Simulation summary

r2SCAN run on Ge2Ni6Y3 in Im-3m finished: shear modulus = 68 GPa, Young's modulus = 173 GPa
HSE06 run on AlCNSi in P3m1 finished: computed least direct gap = 5.36 eV
r2SCAN run on CsCl-type nickel monoaluminide finished: bulk modulus = 178 GPa [expt.: bulk modulus = 158 GPa]
r2SCAN run on HfMnSi in Pnma finished: largest atomic moment = 3.06 μB, magnetisation = 0.00 T, size of the spin polarisation at Fermi level = 0.00 %, lead of parallel spins over the best other order = -65 meV per magnetic atom
r2SCAN run on Nd2MnGa6 in Fm-3m finished: density = 7.22 g/cm³, energy above competing phases = -10 meV/atom, states at Fermi level = 0.26 per eV per atom
PBEsol run on A15 trichromium silicide, (111) facet, no spin finished: surface energy = 3.59 J/m²
r2SCAN run on Na4RuO4 in I4/m finished: volume = 13.1 Å³ per atom
r2SCAN+U run on MgO6W2 in Pmn21 finished: shear modulus = 82 GPa, Young's modulus = 206 GPa
r2SCAN run on CoSn4 in Ccce (remark: the magnetic order is undecided) finished: net moment = 0.00 μB per atom
r2SCAN+U run on Bi2CuO4 in P4/ncc finished: shear modulus = 28 GPa, Young's modulus = 72 GPa
diffusion Monte Carlo on cohesion (with LDA's fixed nodes) run on beta-Na2S2 in P63/mmc finished: cohesive energy by diffusion Monte Carlo = 3.06 eV per atom
r2SCAN run on H6Ni2Th in P6/mmm, (10-11) facet, no spin finished: surface energy = 0.91 J/m²